First-principles data

According to DFT (r2SCAN), Cu₂PdCoN (No. 123) (-4.5% (001) biaxial strain) has a unit-cell parameter a of 3.737 Å, a mean NN distance of 2.035 Å and a smallest first-neighbour distance of nitrogen of 1.868 Å.

According to DFT (r2SCAN), Zn2SeTe (R3m) (+1% biaxial strain in the (0001) plane) has a unit-cell parameter a of 4.211 Å, a lattice constant c of 20.29 Å, a density ρ of 5.392 g/cc, a mean NN distance of 2.513 Å, a smallest first-neighbour distance of tellurium of 2.608 Å and a longest Te–X distance (X = first-shell neighbor) of 2.643 Å.

According to DFT (r2SCAN), Zr₂S (No. 164) has a unit-cell parameter a of 3.533 Å, a lattice constant c of 5.642 Å, a density ρ of 5.839 g/cc, a mean NN distance of 2.580 Å and a mean nearest-neighbour (NN) distance of zirconium for a coordination number of 3 of 2.580 Å.

At the DFT (r2SCAN) level, ZnCdMg₂O₄ (No. 121) (+2.4% (001) biaxial strain) shows a unit-cell parameter a of 4.821 Å, a lattice constant c of 8.859 Å, a density ρ of 4.683 g/cc, a mean NN distance of 2.009 Å, a smallest first-neighbour distance of cadmium of 2.194 Å and a longest Cd–X distance (X = first-shell neighbor) of 2.194 Å.

According to r2SCAN+D3(BJ), GeBiTe₂Se (No. 5) (-1% (001) biaxial strain) has a unit-cell parameter a of 7.138 Å, a b-axis lattice constant of 12.26 Å, a lattice constant c of 7.303 Å, a density ρ of 6.400 g/cc, a mean NN distance of 2.577 Å and a smallest first-neighbour distance of germanium of 2.374 Å.

At the DFT (r2SCAN) level, Al₂B₂P₃Sb (No. 160) shows a unit-cell parameter a of 3.669 Å, a lattice constant c of 36.60 Å, a density ρ of 3.389 g/cc and a mean NN distance of 2.127 Å.

At the hybrid DFT (HSE06) level, GaMnInF₆ (No. 149) (+1.5% (0001) biaxial strain) shows a unit-cell parameter a of 5.545 Å, a density ρ of 3.761 g/cc, a longest F–X distance (X = first-shell neighbor) of 2.146 Å and an ε⊥ (normal to the (0001) plane) of -1.767 %.

At the DFT-PBEsol level, wurtzite CdO (P63mc) shows a unit-cell parameter a of 3.635 Å, a lattice constant c of 5.671 Å, a density ρ of 6.571 g/cc and a mean NN distance of 2.189 Å. When CdO (cubic, Fm-3m) is measured, the density is 8.192 g/cm³.

According to hybrid DFT (HSE06), AlGaAsSb (No. 26) has a unit-cell parameter a of 4.179 Å, a b-axis lattice constant of 7.223 Å, a lattice constant c of 6.872 Å, a density ρ of 4.698 g/cc, a mean NN distance of 2.517 Å and a smallest first-neighbour distance of antimony of 2.634 Å.

At the DFT (r2SCAN) level, Ni₃Rh₂ (No. 71) (-1% (100) biaxial strain) shows a unit-cell parameter a of 2.627 Å, a b-axis lattice constant of 3.569 Å, a lattice constant c of 12.74 Å, a density ρ of 10.62 g/cc, a mean NN distance of 2.512 Å and a smallest first-neighbour distance of nickel of 2.502 Å.

At the DFT (r2SCAN) level, Zr₃C₂ (No. 167) shows a unit-cell parameter a of 5.748 Å, a lattice constant c of 16.23 Å, a density ρ of 6.385 g/cc and a mean NN distance of 2.320 Å.

According to DFT (r2SCAN), BeCd2Te3 (P3m1) has a unit-cell parameter a of 4.413 Å, a lattice constant c of 22.02 Å, a density ρ of 5.516 g/cc and a mean NN distance of 2.644 Å.

At the DFT (r2SCAN) level, Au₃Pt (No. 12) shows a unit-cell parameter a of 9.505 Å, a b-axis lattice constant of 2.940 Å, a density ρ of 19.31 g/cc, a mean NN distance of 2.845 Å, a conventional unit-cell parameter β of 100.8 deg and a smallest first-neighbour distance of platinum of 2.841 Å.

At the DFT (r2SCAN) level, SnNiSb (No. 31) shows a unit-cell parameter a of 3.504 Å, a b-axis lattice constant of 5.469 Å, a lattice constant c of 6.505 Å, a density ρ of 7.969 g/cc and a mean NN distance of 2.550 Å.

At the DFT (r2SCAN) level, wurtzite-derived Mg₂SbN₃ (No. 36) shows a unit-cell parameter a of 10.25 Å, a b-axis lattice constant of 5.894 Å, a lattice constant c of 5.357 Å, a density ρ of 4.357 g/cc, a mean NN distance of 2.008 Å and a smallest first-neighbour distance of nitrogen of 1.956 Å.

According to DFT (r2SCAN), Ir₆TiHfSc₄ (No. 12) (+0.5% (100) biaxial strain) has a unit-cell parameter a of 8.783 Å, a b-axis lattice constant of 6.847 Å, a lattice constant c of 6.973 Å, a density ρ of 13.03 g/cc, a mean NN distance of 2.747 Å and a smallest first-neighbour distance of scandium of 2.757 Å.

According to DFT (r2SCAN), HfO₂ (No. 137) (-3.6% (001) biaxial strain) has a unit-cell parameter a of 3.433 Å, a lattice constant c of 5.274 Å, a density ρ of 11.25 g/cc, a mean NN distance of 2.014 Å, a smallest first-neighbour distance of oxygen of 2.014 Å and a longest O–X distance (X = first-shell neighbor) of 2.014 Å. As measured, unstrained HfO2 (phase not stated) has a density of 10.2 g/cm³.

According to DFT (r2SCAN), wurtzite ZnTe (No. 186) has a unit-cell parameter a of 4.313 Å, a lattice constant c of 7.096 Å, a density ρ of 5.606 g/cc, a mean NN distance of 2.647 Å, a smallest first-neighbour distance of zinc of 2.647 Å and a longest Zn–X distance (X = first-shell neighbor) of 2.651 Å. Experimentally, it has a = 4.31, c = 7.09 Å (wurtzite, 298 K). Experimentally, ZnTe (zincblende, F-43m) has a density of 5.6 g/cm³ (300 K).

At the DFT (r2SCAN) level, Pb₄SSe₂Te (No. 12) shows a unit-cell parameter a of 14.59 Å, a b-axis lattice constant of 4.395 Å, a lattice constant c of 7.595 Å, a density ρ of 7.934 g/cc, a mean NN distance of 3.071 Å and a conventional unit-cell parameter β of 99.84 deg.

According to DFT (r2SCAN), Mg3SSe2 (Immm) has a unit-cell parameter a of 3.797 Å, a b-axis lattice constant of 5.380 Å, a lattice constant c of 11.41 Å, a density ρ of 3.747 g/cc, a mean NN distance of 2.655 Å and a smallest first-neighbour distance of selenium of 2.692 Å.

At the DFT (r2SCAN) level, WTa₅ (No. 65) shows a unit-cell parameter a of 4.635 Å, a b-axis lattice constant of 13.99 Å, a lattice constant c of 3.265 Å, a density ρ of 17.08 g/cc, a mean NN distance of 2.810 Å and a mean nearest-neighbour (NN) distance of tantalum for a coordination number of 8 of 2.847 Å.

According to DFT (r2SCAN), MnV₂Ti (No. 71) has a unit-cell parameter a of 2.944 Å, a b-axis lattice constant of 4.156 Å, a lattice constant c of 8.615 Å, a density ρ of 6.449 g/cc, a mean NN distance of 2.499 Å and a mean nearest-neighbour (NN) distance of titanium for a coordination number of 14 of 2.754 Å.

According to r2SCAN+rVV10, beta-PbO (Pbcm) has a unit-cell parameter a of 5.930 Å, a b-axis lattice constant of 5.509 Å, a lattice constant c of 4.706 Å, a density ρ of 9.643 g/cc and a mean NN distance of 2.226 Å. Experimentally, it has a = 5.876 Å (diffraction, on the paper's own axes) and a density of 9.64 g/cm³ (massicot (orthorhombic)).

At the DFT (r2SCAN) level, Cs₂GeCl₅I (No. 107) shows a unit-cell parameter a of 7.706 Å, a lattice constant c of 10.10 Å, a density ρ of 3.558 g/cc and a mean NN distance of 2.679 Å.

At the DFT (r2SCAN) level, AuCuBa₂ (No. 194) (uniaxial strain ε = -0.75% along [1-100]) shows a unit-cell parameter a of 4.596 Å, a density ρ of 5.818 g/cc, a mean NN distance of 3.003 Å, a smallest first-neighbour distance of gold of 2.654 Å, a longest Au–X distance (X = first-shell neighbor) of 2.664 Å and an average lateral strain of 0.218 %.

According to DFT (r2SCAN), Sc₂Si₃ (No. 43) has a unit-cell parameter a of 9.017 Å, a b-axis lattice constant of 13.71 Å, a lattice constant c of 5.339 Å, a density ρ of 3.504 g/cc and a mean NN distance of 2.580 Å.

According to DFT (r2SCAN), Zn₂Be₂TeS₃ (No. 8) has a unit-cell parameter a of 12.32 Å, a b-axis lattice constant of 3.773 Å, a lattice constant c of 6.562 Å, a density ρ of 4.110 g/cc, a mean NN distance of 2.208 Å and a conventional unit-cell parameter β of 99.25 deg.

At the DFT (r2SCAN) level, monoclinic Ga₂S₃ (No. 9) shows a unit-cell parameter a of 11.23 Å, a b-axis lattice constant of 6.449 Å, a lattice constant c of 7.057 Å, a density ρ of 3.574 g/cc and a conventional unit-cell parameter β of 121.1 deg. Experimentally, Ga2S3 (Cc) has a = 11.121, b = 6.409, c = 7.012 Å (powder, synchrotron X-ray diffraction, on the paper's own axes) and a density of 3.7 g/cm³ (monoclinic, 298 K).

According to DFT-PBEsol, Cd₂Rb₂F₄BrCl (No. 107) (at 1 gigapascals) has a unit-cell parameter a of 5.961 Å, a lattice constant c of 12.69 Å, a density ρ of 4.324 g/cc, a mean NN distance of 2.380 Å, a smallest first-neighbour distance of fluorine of 2.214 Å and a longest F–X distance (X = first-shell neighbor) of 2.220 Å.

At the hybrid DFT (HSE06) level, Y₂MgSiO₆ (No. 148) shows a unit-cell parameter a of 5.302 Å, a lattice constant c of 12.59 Å, a density ρ of 5.301 g/cc, a mean NN distance of 1.898 Å and a mean nearest-neighbour (NN) distance of yttrium for a coordination number of 3 of 2.235 Å.

According to DFT (r2SCAN), ScLuLa₂O₆ (No. 14) has a unit-cell parameter a of 5.746 Å, a b-axis lattice constant of 5.908 Å, a lattice constant c of 10.03 Å, a density ρ of 7.053 g/cc, a mean NN distance of 2.176 Å and a conventional unit-cell parameter β of 124.8 deg.

According to DFT (r2SCAN), AlGaS₂Se (No. 8) has a unit-cell parameter a of 12.43 Å, a b-axis lattice constant of 3.752 Å, a lattice constant c of 5.479 Å, a density ρ of 3.441 g/cc, a mean NN distance of 2.263 Å and a mean nearest-neighbour (NN) distance of sulfur for a coordination number of 2 of 2.256 Å.